First-principles data

Crystal  Symmetry  System  Functional  Remark  Highest-frequency Γ mode without LO–TO splitting [cm⁻¹]  expt.
Pu2O2S  P-3m1, No. 164  -  DFT (r2SCAN)  without LO-TO splitting  407  -
NaZnF3  R3c, No. 161  -  DFT-PBEsol  without LO-TO splitting  501  -
IrPt2AgAl4  Pmmm  -  MACE-MPA-0 (machine-learned potential)  without LO-TO splitting  338  -
Hg7O3Cl2  Pbcm  +2% biaxial strain in the (001) plane, other dimensions held  hybrid DFT (HSE06)  without LO-TO splitting  565  -
Co3CuAl4  P4/mmm, No. 123  -  MACE-MPA-0 (machine-learned potential)  without LO-TO splitting  362  -
HfPtGe  P-62m, No. 189  -  PET-MAD-S 1.6 (machine-learned potential)  without LO-TO splitting  250  -
ε-FeSi  P213, No. 198  at 4 GPa  DFT (LDA)  without LO-TO splitting  506  FeSi (cubic B20, P213) at ambient pressure: highest zone-centre phonon = 454 cm⁻¹ (single crystal, 4 K, far-infrared reflectivity)
MgZrZn  P4/nmm, No. 129  -  DFT-PBEsol  without LO-TO splitting  237  -